PET-OMAD-S (machine-learned potential) gives TaVMo in Imma a formation energy of -0.10 eV/atom.

HSE06 predicts that Ca2Ir4InGe3 in P-4m2 has a formation energy of -0.64 eV/atom.

PBEsol gives PdAgSn4 in P4/mmm a formation energy of -0.21 eV/atom.

SG4 gives CaPb4Te4Se in I4/m (remark: doubtful: it includes the strain energy of another functional's geometry) a formation energy of -0.62 eV/atom.

PBEsol predicts that Hg2Zn3SeS3Te in Pm has a formation energy of -0.42 eV/atom.

PBEsol predicts that K4Ag3AuC8 in Fmmm has a formation energy of 0.42 eV/atom.

mBEEF gives KSrRhH6 in F-43m (remark: doubtful: it includes the strain energy of another functional's geometry) a formation energy of -0.57 eV/atom.

vdW-DF3-opt1 gives zirconium ditelluride (ZrTe2) in C2/m (remark: doubtful: it includes the strain energy of another functional's geometry) a formation energy of -0.87 eV/atom. When ZrTe2 (P-3m1) is measured, the formation enthalpy is -294.1 kJ/mol (powder, 298.15 K, fluorine combustion calorimetry).

r²SCAN predicts that Hf4ZrCu in P4/mmm has a formation energy of -0.04 eV/atom.

PBEsol gives Sr2CaAg3 in P-3m1 a formation energy of -0.24 eV/atom.

MS1 predicts that YSc8 in I4/mmm (remark: doubtful: it includes the strain energy of another functional's geometry) has a formation energy of 0.07 eV/atom.

r²SCAN predicts that Mg6ZnIn2 in P-62m has a formation energy of -0.11 eV/atom.

r²SCAN+D3(BJ) gives SbAsTe3 in C2/m a formation energy of -0.05 eV/atom.

r²SCAN+D3(BJ) predicts that Al3GaBP5 in Cm (remark: doubtful: it includes the strain energy of another functional's geometry) has a formation energy of -0.52 eV/atom.

MACE-MPA-0+D3(BJ) (machine-learned potential) gives WMoSe2Te2 in Cm a formation energy of -0.41 eV/atom.

PBEsol predicts that Cs2Hg3Sn2S8 in P-1 has a formation energy of -0.57 eV/atom.

PBEsol+D3(BJ) predicts that Sr2GaSiN in P21/m (remark: doubtful: it includes the strain energy of another functional's geometry) has a formation energy of -0.67 eV/atom.

BEEF-vdW predicts that ScBiS2 in C2/c (remark: doubtful: it includes the strain energy of another functional's geometry) has a formation energy of -1.31 eV/atom.

HSE06 predicts that cadmium polonide (CdPo) in F-43m (remark: doubtful: it includes the strain energy of another functional's geometry) has a formation energy of -0.40 eV/atom.

r²SCAN gives RbFeO6I in P312 a formation energy of -1.05 eV/atom.

HSE06 gives UPt5 in F-43m (remark: doubtful: it includes the strain energy of another functional's geometry) a formation energy of -0.68 eV/atom.

rev-vdW-DF2 gives B3P2N in Cmcm a formation energy of -0.32 eV/atom.

r²SCAN+rVV10+SOC gives Hf2ZrNbS8 in Pm a formation energy of -1.69 eV/atom.

BLYP predicts that TaNbSnO6 in Cm has a formation energy of -2.68 eV/atom.

r²SCAN gives Au5Ga2Pb2 in C2/m a formation energy of -0.13 eV/atom.

HSE06 gives Y2LuScO6 in P-6m2 a formation energy of -3.67 eV/atom.

SG4 gives a sheet of HfNb2Se6 in C2/m (1 layer) (remark: doubtful: it includes the strain energy of another functional's geometry) a formation energy of -0.97 eV/atom.

LDA predicts that TiMo5Al2 in P-4m2 (remark: doubtful: it includes the strain energy of another functional's geometry) has a formation energy of -0.27 eV/atom.

WC predicts that Hf2O in Pnnm (remark: doubtful: it includes the strain energy of another functional's geometry) has a formation energy of -1.83 eV/atom.

r²SCAN predicts that V8AlGa3 in Immm has a formation energy of -0.24 eV/atom.

r²SCAN gives TiPdCuIn in F-43m a formation energy of -0.41 eV/atom.

r²SCAN gives Y8Bi2Te3S3 in C2/m a formation energy of -1.62 eV/atom.